{"compound": "diamond cubic Si", "space_group": "Fd-3m, cubic", "system": "(110)-oriented surface, 9.7 Å film, hydrogen-capped", "method": "r2SCAN", "ionization energy [eV]": 4.88}
{"compound": "MnB2", "space_group": "P6/mmm, hexagonal", "system": "V_Mn[0] defect, 24-atom cell, B-rich", "method": "r2SCAN", "remark": "doubtful: it includes the strain energy of another functional's geometry", "formation energy E_f [eV]": 0.43}
{"compound": "InAl2P2As", "space_group": "P3m1, trigonal", "method": "PET-MAD-S 1.6 (machine-learned potential)", "remark": "without LO-TO splitting", "highest optical phonon frequency at Γ [1/cm]": 434}
{"compound": "NiAg2Al3", "space_group": "P4/mmm, tetragonal", "system": "(110)-oriented surface, 6.3 Å film", "method": "PET-OMat-S (machine-learned potential)", "specific surface energy [J/m^2]": 1.00}
{"compound": "AuCu2Al", "space_group": "Pmmm, orthorhombic", "method": "revPBE", "density of states within about 0.2 eV of the Fermi energy [states/eV per atom]": 0.308, "mean carrier speed at the Fermi energy [10⁵ m/s]": 9.494}
{"compound": "CdIn2SnO6", "space_group": "P-3m1, trigonal", "system": "Hg_In defect, 12.5% Hg", "method": "r²SCAN+rVV10", "remark": "doubtful: the run may have ended in a false, metastable or unconverged electronic or spin state", "calculated largest eigenvalue gap in the neighborhood of the Fermi level [eV]": 0.263}
{"compound": "CsRbCaZnBr6", "space_group": "F-43m, cubic", "method": "SCAN", "average electron effective mass [mₑ]": 0.35}
{"compound": "ordered Mg0.25Zn0.125Cd0.625O", "space_group": "Pm, monoclinic", "method": "MACE-MPA-0+D3(BJ) (machine-learned potential)", "V/N [Å3/atom]": 14.7}
{"compound": "corundum-type In2O3", "space_group": "R-3c, rhombohedral", "system": "(0001)-oriented surface, 9.7 Å film", "method": "MS2", "remark": "doubtful: it includes the strain energy of another functional's geometry", "specific surface energy [J/m^2]": 1.26}
{"compound": "ordered Ti0.5Zr0.5GeSi", "space_group": "F222, orthorhombic", "method": "optB88-vdW", "density of states within about 0.4 eV of the Fermi energy [states/eV per atom]": 0.380}
{"compound": "Mg3O2Se", "space_group": "P-3m1, trigonal", "system": "(11-20)-oriented surface, 5.0 Å film", "method": "PBE", "electron affinity [eV]": 4.14}
{"compound": "ordered Na0.5Li0.5TaO3", "space_group": "R3, rhombohedral", "system": "V_Ta[0] defect (site 1 of 2), 40-atom cell", "method": "PBE", "remark": "doubtful: the moment doesn't fit the electron count, so bands are partly filled on this k-mesh", "total spin moment m_s of the cell [μ_B]": 3.928, "maximum local spin moment [μ_B]": 0.530}
{"compound": "MoSSe", "space_group": "Pm, monoclinic", "method": "HSE06@PBE", "calculated band gap E_g [eV]": 1.12, "lab value": "MoSSe (Janus 1H monolayer, P3m1): optical gap = 1.75 eV (monolayer, 77 K, photoluminescence)"}
{"compound": "K4ZnAs2", "space_group": "R-3m, rhombohedral", "system": "(11-20)-oriented surface, 5.7 Å film", "method": "r2SCAN", "remark": "doubtful: it includes the strain energy of another functional's geometry", "specific surface energy [J/m^2]": 0.28}
{"compound": "ordered Sn0.5Ge0.5Se", "space_group": "P21/m, monoclinic", "method": "GLLB-SC", "calculated E_g (direct) [eV]": 1.276}
{"compound": "AuAg3", "space_group": "R-3m", "method": "PBE", "a [Å]": 2.940, "cell parameter along the c axis [Å]": 28.58, "ρ [g/cm^3]": 12.12, "⟨d_NN⟩ [Å]": 2.921, "shortest interatomic distance [Å]": 2.917}
{"compound": "ZrCuSiAs", "space_group": "P4/nmm", "method": "RPBE", "density of states within about 0.2 eV of the Fermi energy [states/eV per atom]": 0.184}
{"compound": "Y2Sc2InN5", "space_group": "R3m, rhombohedral", "system": "V_Sc[0] defect (site 1 of 2), 30-atom cell", "method": "HSE06", "remark": "doubtful: the moment doesn't fit the electron count, so bands are partly filled on this k-mesh", "calculated largest eigenvalue gap in the neighborhood of the Fermi level [eV]": 1.564, "calculated energy gap between occupied and unoccupied states [eV]": 0.000, "total spin moment m_s of the cell [μ_B]": 2.5, "maximum local spin moment [μ_B]": 0.374}
{"compound": "InGaAlAs3", "space_group": "Cm, monoclinic", "system": "V_As[0] defect (next to 2 Al, 1 Ga and 1 In), 36-atom cell", "method": "PBE", "remark": "doubtful: the moment doesn't fit the electron count, so bands are partly filled on this k-mesh", "total spin moment m_s of the cell [μ_B]": 0.552, "maximum local spin moment [μ_B]": 0.036}
{"compound": "IrCuAl4", "space_group": "R-3m, rhombohedral", "system": "V_Cu[0] defect, 24-atom cell, from the pure elements", "method": "PBE", "formation energy E_f [eV]": 1.34}
{"compound": "ordered Mg0.75Cd0.25O", "space_group": "P-43m, cubic", "method": "PBEsol", "average electron effective mass [mₑ]": 0.28}
{"compound": "WMo2", "system": "(110) film, about 9 Å thick, with Ta for the outermost Mo", "method": "PBEsol", "⟨d_NN⟩ [Å]": 2.677, "geometric thickness (center to center of the outermost atoms) [Å]": 6.730, "shortest interatomic distance between a substituted site and the remainder of the film [Å]": 2.702}
{"compound": "HfZrC", "space_group": "Pmn21, orthorhombic", "system": "Y_Hf defect, 1 in 8", "method": "PET-MAD-S 1.6 (machine-learned potential)", "ΔE_sub [eV]": 1.06}
{"compound": "orthorhombic As", "system": "sheet, 5 layers", "method": "r²SCAN+D3(BJ)", "electron affinity [eV]": 4.22}
{"compound": "Si2GeO6", "space_group": "C222", "method": "PBEsol", "remark": "doubtful: it includes the strain energy of another functional's geometry", "E_f [eV per atom]": -2.35}
{"compound": "ordered Sc0.5Al0.5N", "space_group": "R-3m, rhombohedral", "system": "(11-20)-oriented surface, 6.1 Å film", "method": "PBE", "⟨d_NN⟩ [Å]": 1.938, "film thickness (nucleus to nucleus) [Å]": 4.747, "shortest interatomic distance [Å]": 1.879}
{"compound": "FeNi2", "space_group": "I4/mmm, tetragonal", "system": "(110)-oriented surface, 8.9 Å film", "method": "AM05", "net magnetic moment μ [μ_B/atom]": 1.35}
{"compound": "In3AlGa2N6", "space_group": "P31m, trigonal", "system": "V_N[0] defect (next to 1 Ga and 3 In), 36-atom cell, from the pure elements", "method": "PBE", "remark": "doubtful: it includes the strain energy of another functional's geometry", "formation energy E_f [eV]": 0.91}
{"compound": "cubic BSb", "method": "PBE", "V/N [Å3/atom]": 18.4}
{"compound": "Pb3S2Se", "space_group": "P-3m1, trigonal", "system": "(11-20)-oriented surface, 4.2 Å film", "method": "HSE06", "electron affinity [eV]": 2.89}
{"compound": "rock-salt ScN", "space_group": "Fm-3m, cubic", "method": "LDA", "Poisson's ratio (Hill)": 0.190, "aggregate compressional wave velocity V_P [km s⁻¹]": 10.17, "aggregate shear-wave velocity V_S [km s⁻¹]": 6.293, "θ_D^el [K]": 931.9, "lab value": "Debye temperature = 721 K"}
{"compound": "β-Si3N4", "space_group": "P63/m", "method": "PBEsol", "calculated band gap E_g [eV]": 4.08, "lab value": "Si3N4 (amorphous): band gap = 5.0 eV (298 K)"}